{"formula": "Au1 In1 O2", "sg": "R3̄m", "case": "uniaxially strained by -3% along [112̄0]", "xc": "r2SCAN meta-GGA", "energy difference ΔE with respect to the unstrained lattice [meV/atom]": 6.144, "σ (uniaxial, tension positive) [GPa]": -4.302}
{"formula": "ZrVN2", "sg": "P-6m2", "xc": "MACE-MPA-0 (machine-learned potential)", "formation energy [eV atom⁻¹]": -1.3}
{"formula": "C2 Pb1 Si1", "sg": "P3m1", "case": "P3m1 ordered phase, 38% dissimilar pairs", "xc": "DFT (PBEsol)", "remark": "doubtful: it includes the strain energy of another functional's geometry", "formation energy [eV atom⁻¹]": 0.8}
{"formula": "ordered Mg₀.₅Zn₀.₅O", "sg": "P6̄m2", "xc": "GW (G0W0 from PBE)", "calculated smallest valence-to-conduction band gap at the same k-point [eV]": 3.752, "measured": "Mg0.5Zn0.5O (alloy, P63mc): band gap 4.5 eV (film)"}
{"formula": "CsYCdSe3", "sg": "Cmcm", "case": "+2% biaxial strain in the (010) plane", "xc": "DFT (PBE)", "calculated band gap [eV]": 2.1, "measured": "CsYCdSe3 (Cmcm): optical gap 2.54 eV (for light along the 11.1 Å axis, at an unstated temperature, by optical absorption, on a single crystal)"}
{"formula": "Al1 Mn1 Ni1 Sn1", "sg": "F4̄3m", "case": "with the lattice vectors of MnNiGaSn", "xc": "DFT (PBE)", "N(E) within ~0.2 eV of E_F [states/eV per atom]": 0.650, "Fermi-surface average of v_F [10⁵ m/s]": 3.170, "electron spin polarization in an energy window around E_F [%]": -47.31, "largest local spin magnetic moment μ_spin [μB]": 3.329}
{"formula": "1T-tin disulfide", "case": "(0001) biaxial strain, ε_∥ = -2.4%, ε_⊥ = 0", "xc": "LDA (VWN)+SOC", "calculated band gap [eV]": 1.1, "measured": "unstrained SnS2 (hexagonal, P-3m1): band gap 2.22 eV (300 K)"}
{"formula": "O6 Pb2 Sc1 Ta1", "sg": "Amm2", "case": "under biaxial strain of +2% in the (001) plane", "xc": "HSE03", "calculated smallest valence-to-conduction band gap at the same k-point [eV]": 3.758}
{"formula": "S1 Se2 Te2 Zn5", "sg": "Imm2", "case": "uniaxially strained by -0.8% along [100]", "xc": "r2SCAN meta-GGA", "effective mass of electrons [m0]": 0.14}
{"formula": "O4 Sn3 Zn1", "sg": "R3m", "xc": "rev-vdW-DF2", "calculated smallest valence-to-conduction band gap at the same k-point [eV]": 1.481}
{"formula": "Ga1 O6 Sc3", "sg": "R3", "xc": "DFT (PBE)", "calculated smallest valence-to-conduction band gap at the same k-point [eV]": 4.314}
{"formula": "ordered Ge₀.₅Si₀.₅O₂", "sg": "Cmmm", "xc": "HSE06 hybrid DFT", "calculated smallest valence-to-conduction band gap at the same k-point [eV]": 4.366}
{"formula": "O6 Pb2 Sn1 Ti1", "sg": "P4/mmm", "case": "with the lattice vectors of Ba₂TiSnO₆", "xc": "DFT (PBEsol)", "calculated smallest valence-to-conduction band gap at the same k-point [eV]": 1.933}
{"formula": "C2 Mo2 Nb1 Ta1", "sg": "P3m1", "xc": "WC", "N(E) within ~0.2 eV of E_F [states/eV per atom]": 0.358}
{"formula": "Gd1 Ir2 Pr1 Si2", "sg": "P2₁/c", "xc": "PBE+U", "V/N [A^3/atom]": 20}
{"formula": "Sr2RuSnO6", "sg": "I4/m", "case": "+1% biaxial strain in the (100) plane, other dimensions held", "xc": "BLYP", "remark": "not the ground state", "N(E) within ~0.2 eV of E_F [states/eV per atom]": 0.421, "electron spin polarization in an energy window around E_F [%]": -99.19, "largest local spin magnetic moment μ_spin [μB]": 1.365}
{"formula": "Al1 Ce1 Ge1", "sg": "I4₁md", "case": "uniaxially strained by -3% along [100]", "xc": "DFT (PBEsol)", "V/N [A^3/atom]": 21}
{"formula": "Ag2 Na3", "sg": "P4/mmm", "case": "under 4 GPa pressure", "xc": "DFT (PBEsol)", "volume change [%]": -14.55}
{"formula": "Al5 Ga1 P2 Sb4", "sg": "Cm", "xc": "DFT (PBEsol)", "shortest bond length from Al to its first coordination sphere [Å]": 2.443, "longest Al–neighbour distance in the first coordination sphere [Å]": 2.678}
{"formula": "Ge1 In2 O7 Si1", "sg": "Cm", "case": "under biaxial strain of -0.75% in the (100) plane", "xc": "MACE-MPA-0 (machine-learned potential)", "remark": "without LO-TO splitting", "highest phonon wavenumber at q = 0 (without LO–TO splitting) [cm-1]": 1011}
{"formula": "wurtzite mercury selenide", "sg": "P6₃mc", "xc": "Stillinger-Weber (force field)", "K_0 [GPa]": 52, "measured": "HgSe (F-43m): bulk modulus 48.3 GPa"}
{"formula": "Ir4SiGe", "sg": "P-6m2", "xc": "DFT (PBEsol)", "V/N [A^3/atom]": 14}
{"formula": "Pt1 S1 Se1", "case": "atomically thin sheet, +3% in-plane biaxial strain", "xc": "GFN1-xTB (tight binding)", "calculated smallest valence-to-conduction band gap at the same k-point [eV]": 1.142}
{"formula": "Ag1 Ga1 S1 Se1", "sg": "Pm", "case": "under biaxial strain of -1.5% in the (010) plane", "xc": "PBE+D3(BJ)", "direction-averaged in-plane stress σ_ip (positive for tension) [GPa]": -1.981}